Calculated properties

compound; symmetry; system; functional; remark; result; experimental value
trigonal YLaS₃; #156; uniaxial strain ε = -0.5% along [112̄0]; MACE-MPA-0+D3(BJ) (machine-learned potential); -; "ΔE vs. the undeformed cell 0.043 meV per atom; uniaxial stress σ (positive in tension) -0.114 GPa"; -
orthorhombic NaSi₂N₃; #36; sheared by +2.25% between the [100] and [001] axes; PET-OMAD-S (machine-learned potential); -; "ΔE vs. the undeformed cell 1.379 meV per atom; shearing stress 1.869 GPa"; -
GaAs; -; uniaxial strain ε = -1% along [111]; vdW-DF-cx; without LO-TO splitting; highest phonon wavenumber at q = 0 (without LO–TO splitting) 266 cm⁻¹; unstrained GaAs (F-43m): highest zone-centre phonon 267.5 cm⁻¹ (zone-centre TO phonon)
LiCd5O3F5; R3m; +1% biaxial strain in the (0001) plane; HSE06@PBE; -; calculated minimum vertical band gap 2.323 eV; -
orthorhombic Al₆CuNi₅; #65; sheared by +3.6% between the [001] and [100] axes; PBEsol; -; "average nearest-neighbor distance ⟨d_NN⟩ 2.444 Å; shortest Cu nearest-neighbour distance 2.464 Å; d_max from Cu to its first coordination shell 2.547 Å"; -
hexagonal TiNb₃N₄; #187; -; PBE; -; DOS near E_F (about ±0.2 eV) 0.352 states/eV per atom; -
LuLaTe6; -; sheet, +1.2% biaxial strain in its plane; PET-OMAD-S (machine-learned potential); -; "ΔE vs. the undeformed cell 3.498 meV per atom; mean in-plane stress (σ_xx + σ_yy)/2 (negative in compression) 1.944 N/m"; -
WMoS3Se; R3m; +1.5% biaxial strain in the (0001) plane; GFN1-xTB (tight binding); -; CBM effective mass 0.74 m₀; -
monoclinic ordered NaCl₀.₆I₀.₄; #12; -1% equibiaxial strain in (001); PBE; -; atomic volume 27.4 Å³ per atom; -
orthorhombic Cr₂TiGe₆; #21; -3% equibiaxial strain in (001); PBE; -; "d_max from Ge to its first coordination shell 2.707 Å; ε_⊥ (normal to the (001) plane) 1.365 %"; -
rhombohedral ordered GaP₀.₂₅As₀.₅Sb₀.₂₅; #160; -; PET-OMAD-S (machine-learned potential); -; minimum optical phonon frequency ω_min at the Γ point (imaginary modes negative) 41.77 cm⁻¹; -
monoclinic Al₂GaSb₂As; #8; -; PBE+D3(BJ); -; directional harmonic mean hole mass ⟨1/m_h*⟩⁻¹ 0.136 m₀; -
orthorhombic RuWHf₂N₄; #47; -; PBE; -; DOS near E_F (about ±0.2 eV) 0.545 states/eV per atom; -
trigonal NbWS₂Se₂; #156; -; PBE+D3(BJ); -; "unit-cell edge length a 3.287 Å; unit-cell parameter c 12.34 Å; calculated density 7.174 g cm⁻³; average nearest-neighbor distance ⟨d_NN⟩ 2.478 Å; shortest S nearest-neighbour distance 2.425 Å; d_max from S to its first coordination shell 2.445 Å"; -
tetragonal ordered PbZr₀.₅Ti₀.₅O₃; #99; -; PBE; -; ε(0) 153.4; PbZr0.5Ti0.5O3 (tetragonal perovskite, mainly c-axis oriented, slight rhombohedral content, P4mm): static permittivity 250 (film, along c, 300 K, LCR meter)
tetragonal Rh₂Ni; #139; lattice parameters set to NiCu₂ values; WC; -; "DOS near E_F (about ±0.2 eV) 1.408 states/eV per atom; Fermi velocity averaged over the Fermi surface 4.054 10⁵ m/s"; -